{"compound": "Ru4Ge3Si", "space_group": "R3", "method": "PET-OMat-S (machine-learned potential)", "average volume per atom [A^3/atom]": 14}
{"compound": "FeNi", "space_group": "Pm-3m", "method": "DFT (PBEsol)", "average volume per atom [A^3/atom]": 11, "measured": "FeNi (P4/mmm): volume = 11.49 Å³/atom (diffraction)"}
{"compound": "Pd", "space_group": "Fm-3m", "method": "DFT (PBE)", "average volume per atom [A^3/atom]": 15, "measured": "volume = 14.71 Å³/atom (diffraction)"}
{"compound": "NbP", "space_group": "I41md", "system": "-1.5% biaxial strain in the (110) plane", "method": "DFT (PBEsol)", "average volume per atom [A^3/atom]": 15}
{"compound": "CrN2Zr", "space_group": "P4/mmm", "method": "DFT (PBEsol)", "average volume per atom [A^3/atom]": 10}
{"compound": "ordered TiW0.5Mo0.5Si2", "space_group": "Pm", "system": "biaxial ε∥ = +3%, (001) plane", "method": "PET-MAD-S 1.6 (machine-learned potential)", "remark": "doubtful: it relaxed to a cell whose proportions differ from the given one's by over 8%", "average volume per atom [A^3/atom]": 15}
{"compound": "ZrTa", "space_group": "P4/mmm", "method": "DFT (LDA)", "average volume per atom [A^3/atom]": 19}
{"compound": "Ca2FeVO6", "space_group": "P4/mmm", "method": "SevenNet-0 (machine-learned potential)", "average volume per atom [A^3/atom]": 11}
{"compound": "cubic perovskite BaO3Ti", "system": "biaxial ε∥ = -0.75%, (001) plane", "method": "PET-MAD-S 1.6 (machine-learned potential)", "average volume per atom [A^3/atom]": 13, "measured": "unstrained BaO3Ti (Pm-3m): volume = 13.14 Å³/atom (298 K, diffraction)"}
{"compound": "Al2S3", "space_group": "R-3c", "method": "SevenNet-l3i5 (machine-learned potential)", "average volume per atom [A^3/atom]": 18}
{"compound": "CoCuNi", "space_group": "C2", "system": "biaxial ε∥ = -1.5%, (010) plane", "method": "MACE-MPA-0 (machine-learned potential)", "average volume per atom [A^3/atom]": 11}
{"compound": "AlAsTi", "space_group": "Fdd2", "method": "PET-MAD-S 1.6 (machine-learned potential)", "average volume per atom [A^3/atom]": 16}
{"compound": "L12 LaSn3", "method": "PET-MAD-S 1.6 (machine-learned potential)", "average volume per atom [A^3/atom]": 27, "measured": "volume = 27.34 Å³/atom (diffraction)"}
{"compound": "TiO2", "space_group": "P3221", "system": "+2.4% biaxial strain in the (11-20) plane", "method": "Buckingham (force field)", "average volume per atom [A^3/atom]": 22, "measured": "unstrained TiO2 (P42/mnm): volume = 10.38 Å³/atom (diffraction)"}
{"compound": "Cd2IP", "space_group": "P3m1", "method": "DFT (PBEsol)", "average volume per atom [A^3/atom]": 31}
{"compound": "BaIrAgIn2", "space_group": "I4mm", "system": "-1% uniaxial strain along [110]", "method": "DFT (r2SCAN)", "average volume per atom [A^3/atom]": 25}